First-principles data

We ran HSE06 on LiGaO2 in I-42d and found that its total magnetic moment per atom is 0.00 μ_B/atom.
We ran PBE on auricupride (Cu3Au) and found that its volume is 13.5 Å3/atom. Measurements on it find a volume of 13.08 Å³/atom (diffraction).
We ran r2SCAN+U+rVV10 on monoclinic FeAl2I8 in #12 and found that its heat of formation is -0.66 eV/atom.
When rhombohedral Cd3Mn2O5 in #166 is calculated with HSE06, the HSE06 band gap is 0.67 eV.
When Nb4NiP in P4/mcc is calculated with PBE, the crystallographic density Dx is 8.11 g cm⁻³, the decomposition energy ΔEd (compound minus competing phases) is 55 meV atom⁻¹, the cohesive energy Ec is 6.50 eV/atom and the N(EF) is 0.81 per eV per atom.
When orthorhombic CsFePO4 in #62 is calculated with r2SCAN+rVV10, the total magnetic moment per atom is 0.00 μ_B/atom.
When LiCo2CrO4 in P2/m is calculated with r2SCAN+U, the crystallographic density Dx is 5.50 g cm⁻³.
We ran r2SCAN on BeMnO2 in Pna21 and found that its total magnetic moment per atom is 0.00 μ_B/atom.
When BiSbO3 in F-43m is calculated with PBE, the crystallographic density Dx is 6.57 g cm⁻³, the decomposition energy ΔEd (compound minus competing phases) is 39 meV atom⁻¹ and the cohesive energy Ec is 4.12 eV/atom.
When hexagonal Pd2As is calculated with r2SCAN, the total magnetic moment per atom is 0.00 μ_B/atom.
When Ca2CrOsO6 in P21/c is calculated with r2SCAN+U, the total magnetic moment per atom is 0.00 μ_B/atom.
When orthorhombic TaWB2 in #38 is calculated with PBE, the volume is 10.9 Å3/atom.